Ca5B3O9F (Cm) by SCAN => length of lattice vector a 8.098 Å, b-axis length 15.997 Å, unit-cell parameter c 3.523 Å, beta 100.70 deg; vs experiment: a = 8.129, b = 16.051, c = 3.539 Å (diffraction structure determination, on the paper's own axes)
CdDyCsSe3 (Cmcm) by HSEsol => length of lattice vector a 4.221 Å, b-axis length 15.893 Å, unit-cell parameter c 10.990 Å; vs experiment: a = 4.242, b = 15.827, c = 11.083 Å (153 K, diffraction, on the paper's own axes)
CdGdCsSe3 (Cmcm) by r²SCAN => b-axis length 16.108 Å, unit-cell parameter c 11.238 Å; vs experiment: a = 4.278, b = 15.832, c = 11.155 Å (153 K, diffraction, on the paper's own axes)
bismoclite (bismuth(III) oxychloride) by revPBE (remark: it relaxed far from the starting structure; without LO-TO splitting) => highest optical phonon frequency at Γ 484 1/cm
KPb2Cl5 (P21/c) by HSEsol (remark: it relaxed far from the starting structure) => highest Γ phonon frequency (with NAC) 232 1/cm
palladium monohydride (Fm-3m) by rev-vdW-DF2 => V/N 9 Å³/atom; vs experiment: volume 8.52 Å³/atom (diffraction)
FeBaF4 (Cmc21) by r2SCAN+rVV10 => V/N 15 Å³/atom; vs experiment: volume 15.33 Å³/atom (diffraction)
ScCu2 (I4/mmm) by vdW-DF2 => heat of formation -0.3 eV atom⁻¹
Ba2CoWO6 (Fm-3m) by r2SCAN+D3 => computed VBM–CBM gap 0.6 eV; vs experiment: optical gap 2.6 eV (single crystal, surface photovoltage at room temperature)
trinickel silicide (Pm-3m) by vdW-DF3-opt2 => length of lattice vector a 3.487 Å; vs experiment: a = 3.5 Å (L1_2)
bismuth zinc oxyborate (Pba2) by rev-vdW-DF2 => heat of formation -1.9 eV atom⁻¹
sylvanite (AuAgTe4) by vdW-DF-cx => length of lattice vector a 8.863 Å, b-axis length 4.370 Å, unit-cell parameter c 10.169 Å, beta 124.43 deg; vs experiment: b = 4.478 Å (X-ray structure refinement, on the paper's own axes)
dicesium carbonate (P21/c) by BLYP => heat of formation -1.8 eV atom⁻¹; vs experiment: formation enthalpy -1136.4 kJ/mol (298 K)
boron subphosphide (R-3m) by r²SCAN => heat of formation -0.3 eV atom⁻¹; vs experiment: formation enthalpy -129.7 kJ/mol (298 K, from white phosphorus; uncertainty up to 25 kcal/mol; assumed Debye temperature used, vapour equilibrium)
LaRu4Sb12 (Im-3) by PBE0 => G_iso 56.3 GPa, isotropic Young's modulus 145 GPa, isotropic Poisson's ratio 0.284, c11 225 GPa, c12 55.2 GPa, c13 55.2 GPa; vs experiment: C11 167.6 GPa (single crystal, 77 K, ultrasound)
ε-tellurium(IV) iodide by r2SCAN+D3 => V/N 43 Å³/atom